First-principles data

Calculations on a freestanding sheet of SnGeSe4 with r2SCAN yield a lattice constant a of 3.722 Å, a lattice parameter b of 6.462 Å, a mean nearest-neighbor separation of 2.603 Å, an out-of-plane distance between the outermost atoms of 3.099 Å and an average distance from Se to its 3 nearest neighbors of 2.642 Å. Calculations on dhcp Al with PBE yield a lattice constant a of 2.840 Å, a c of 9.471 Å, a ρ_calc of 2.708 g/cm3, a mean nearest-neighbor separation of 2.840 Å and a shortest interatomic distance of 2.840 Å. In experiments on Al (fcc, Fm-3m), the density is 2.7 g/cm³. With PBEsol, we obtain for 15R-ZnS in #160 a lattice constant a of 3.783 Å and a c of 46.43 Å. Experiment gives it a = 3.82, c = 46.8 Å (15R, hexagonal axes). With PBEsol, we obtain for Ge substituting for Al (site 3 of 3) in In2Al3As5 in R3m (11.1% Ge) a lattice constant a of 4.154 Å, a c of 50.55 Å, an avg. dopant–NN distance (4 neighbors) of 2.544 Å and a change in average atomic volume of 0.926 %. With r2SCAN, we obtain for Na_Mg (site 2 of 2) in orthorhombic magnesium zinc oxide (MgZnO2) in #59 (x_Na = 25%) a lattice constant a of 3.011 Å, a lattice parameter b of 4.235 Å, a c of 12.16 Å, an avg. dopant–NN distance (6 neighbors) of 2.235 Å and a change in average atomic volume of 1.805 %. Calculations on Si_P in monoclinic BaSnP2O8 in #12 (x_Si = 12.5%) with r2SCAN yield a lattice constant a of 8.246 Å, a lattice parameter b of 5.297 Å, a c of 7.883 Å, an avg. dopant–NN distance (4 neighbors) of 1.620 Å and a change in average atomic volume of 0.717 %. Calculations on Bi_Hf (site 2 of 2) in monoclinic hafnium zirconium tin sulfide (Hf2ZrSnS8) in #10 (substituted fraction x = 1/4) with PBE+D3(BJ) yield a lattice constant a of 6.403 Å, a lattice parameter b of 3.667 Å, a c of 11.46 Å, an avg. dopant–NN distance (6 neighbors) of 2.695 Å and a change in average atomic volume of 2.176 %. Calculations on Ag_Zn in Zn2SiO4 phase II (substituted fraction x = 1/8) with PBE yield a lattice constant a of 7.222 Å, a c of 6.512 Å, an avg. dopant–NN distance (4 neighbors) of 2.179 Å and a change in average atomic volume of 2.600 %. With PBEsol, we obtain for Zr substituting for Sc in ScAl3O6 in R3 (1 in 4) a lattice constant a of 4.941 Å, a c of 13.23 Å, an avg. dopant–NN distance (6 neighbors) of 2.150 Å and a change in average atomic volume of 0.862 %. Calculations on Co_Pt in tetragonal platinum palladium silicide (PtPdSi) in #119 (substituted fraction x = 1/8) with PBEsol yield a lattice constant a of 3.988 Å, a c of 5.636 Å, an avg. dopant–NN distance (4 neighbors) of 2.362 Å and a change in average atomic volume of -1.491 %. Calculations on TiCo2Mn in Fm-3m with LDA yield a lattice constant a of 5.679 Å, a ρ_calc of 8.001 g/cm3, a mean nearest-neighbor separation of 2.459 Å and a shortest interatomic distance of 2.459 Å. With rev-vdW-DF2, we obtain for As_Te in hexagonal MoSeTe in #187 (biaxial ε∥ = +1% on (0001), 12.5% As) a lattice constant a of 3.449 Å, an avg. dopant–NN distance (3 neighbors) of 2.531 Å and a change in average atomic volume of -1.411 %. With r2SCAN, we obtain for Ge_N (site 2 of 5) in trigonal Ga6N5P in #156 (substituted fraction x = 1/15) a lattice constant a of 3.322 Å, a c of 16.57 Å, an avg. dopant–NN distance (4 neighbors) of 2.274 Å and a change in average atomic volume of 4.038 %. With PBE+D3(BJ), we obtain for rhombohedral vanadium chloride (VCl3) in #148 a lattice constant a of 5.932 Å, a c of 17.18 Å, a ρ_calc of 2.992 g/cm3, a mean nearest-neighbor separation of 2.370 Å and a mean interlayer d-spacing of 5.728 Å. In experiments on it, a = 6.045, c = 17.45 Å (X-ray diffraction) and the density is 2.82 g/cm³ (293 K, pyknometry). Calculations on P_O (next to 1 W) in alpha-WO3 in #129 (substituted fraction x = 1/24) with PBE yield a lattice constant a of 5.321 Å, a c of 4.353 Å, a mean separation between the doped site and its nearest neighbour (NN) of 2.257 Å and a change in average atomic volume of 7.453 %. With PBE+D3(BJ), we obtain for rhombohedral BiSbSTe2 in #160 a lattice constant a of 4.197 Å, a c of 28.82 Å, a ρ_calc of 7.003 g/cm3, a mean nearest-neighbor separation of 2.927 Å and a mean interlayer d-spacing of 9.606 Å. Calculations on B1 MgSe with r2SCAN yield a lattice constant a of 5.464 Å, a ρ_calc of 4.205 g/cm3, a mean nearest-neighbor separation of 2.732 Å and an average distance from Mg to its 6 nearest neighbors of 2.732 Å. Experiment gives MgSe (Fm-3m) a = 5.452 Å (rock-salt) and a density of 4.21 g/cm³ (rock salt). Calculations on trigonal Si2CGe in #156 with PBE yield a lattice constant a of 3.485 Å and a c of 11.80 Å. With PBE, we obtain for P_S in orthorhombic lithium sulfide (Li2S) in #71 (+3.6% biaxial strain in the (110) plane, 1/8 doping) a lattice constant a of 3.995 Å, a lattice parameter b of 4.177 Å, a c of 5.907 Å, an avg. dopant–NN distance (8 neighbors) of 2.559 Å and a change in average atomic volume of -0.047 %. With PBE, we obtain for S substituting for As in zinc-blende AlAs in F-43m (1 in 16) a lattice constant a of 5.718 Å, an avg. dopant–NN distance (4 neighbors) of 2.484 Å and a change in average atomic volume of -0.920 %. With r²SCAN+D3(BJ), we obtain for monoclinic thorium telluride (ThTe3) in #11 a lattice constant a of 6.238 Å, a lattice parameter b of 4.415 Å, a c of 10.50 Å, a ρ_calc of 7.125 g/cm3, a mean nearest-neighbor separation of 2.973 Å and a conventional unit cell angle β of 97.75 °. In the lab, it shows a = 6.173, b = 4.362, c = 10.416 Å (single crystal, 100 K, single-crystal X-ray diffraction, on the paper's own axes) and a density of 7.44 g/cm³ (monoclinic, X-ray). With r²SCAN+D3(BJ), we obtain for orthorhombic tungsten molybdenum sulfide (WMo3S8) in #25 a lattice constant a of 3.169 Å, a lattice parameter b of 12.34 Å and a c of 5.491 Å. With PBE, we obtain for Li2MgAg4Cd in C2/m a lattice constant a of 8.040 Å, a lattice parameter b of 4.645 Å, a c of 8.047 Å, a ρ_calc of 6.819 g/cm3, a mean nearest-neighbor separation of 2.819 Å and an average distance from Cd to its 8 nearest neighbors of 2.866 Å. Calculations on cubic molybdenum indium arsenide (Mo6InAs) in #200 with PBEsol yield a lattice constant a of 4.984 Å.